DFT (PBEsol) gives TlK2RbCl4 in P2/m a theoretical maximum bandgap in the neighbourhood of the Fermi energy of 4.013 eV and a theoretical HOMO-LUMO energy gap ΔE<sub>HL</sub> of 4.013 eV. SCAN+rVV10 predicts that neutral Kr<sub>i</sub> in Mg<sub>3</sub>Si<sub>2</sub> in P4/mbm (40-atom cell, Si-rich) (remark: doubtful: it includes the strain energy of another functional's geometry) has a ΔE<sub>f</sub> of 4.3 eV. hybrid DFT (HSE06) gives the (11-20) surface of AuSnAs in P3m1 (9.8 Å film) (remark: doubtful: it includes the strain energy of another functional's geometry) a surface energy γ of 0.6 J/m². DFT (PBEsol) predicts that the (100) Zr<sub>2</sub>AgAl<sub>2</sub> surface in P4/mbm (9.9 Å film) has a surface energy γ of 2.0 J/m². DFT (r2SCAN) predicts that neutral As<sub>Ga</sub> (site 5 of 5) in Ga<sub>8</sub>PAs<sub>7</sub> in Pmm2 (32-atom cell) has a theoretical HOMO-LUMO energy gap ΔE<sub>HL</sub> of 0.193 eV. hybrid DFT (HSE06) predicts that a sheet of PbFAt in P4/nmm (1 layer) (remark: doubtful: it includes the strain energy of another functional's geometry) has a ΔH<sub>f</sub> of -1.7 eV per atom. hybrid DFT (HSE06) gives a neutral Sn interstitial in Au2CuSn3 in P312 (36-atom cell, from the pure elements) (remark: doubtful: it includes the strain energy of another functional's geometry) a ΔE<sub>f</sub> of 1.2 eV. N12 gives Y6Ag6Al15Ge in P1 an electronic density of states near the Fermi level (within about 0.4 eV) of 0.386 states/eV per atom. DFT (r2SCAN) gives neutral V<sub>C</sub> in Hf<sub>4</sub>GaC<sub>2</sub>Se in P-6m2 (32-atom cell) an average nearest-neighbor outward relaxation at the defect site of 0.065 angstrom and a maximum atomic displacement in the host lattice of 0.081 angstrom. DFT (r2SCAN) predicts that the (10-10) surface of Li3YAs2 in P-3m1 (10.9 Å film) has a surface energy γ of 1.2 J/m². mTASK gives the (001) AuAlS<sub>2</sub> surface in C2/c (14.6 Å film) an EA of 2.9 eV. In experiments on U2PN2 (P-3m1), the ordered moment is 1.7 μB (for U, 4 K, neutron diffraction). hybrid DFT (HSE06) gives U<sub>2</sub>PN<sub>2</sub> in P-3m1 a spin polarisation in the vicinity of the Fermi level of 90.44 % and a maximum atom-resolved spin moment of 1.208 μ_B. HISS predicts that the (010) AgBi<sub>2</sub>Se<sub>3</sub>Cl surface in P2<sub>1</sub>/m (4.1 Å film) has a theoretical band-gap energy of 2.4 eV. DFT-LDA gives Si<sub>4</sub>CGe<sub>3</sub> in Pmm2 an electronic density of states near the Fermi level (within about 0.4 eV) of 0.098 states/eV per atom. DFT (r2SCAN) gives the (010) In<sub>2</sub>Te surface in Cmcm (12.9 Å film) an electronic density of states near the Fermi level (within about 0.2 eV) of 0.339 states/eV per atom. hybrid DFT (HSE06) predicts that CsCaHF<sub>2</sub> in P4/mmm has a theoretical band-gap energy of 5.6 eV.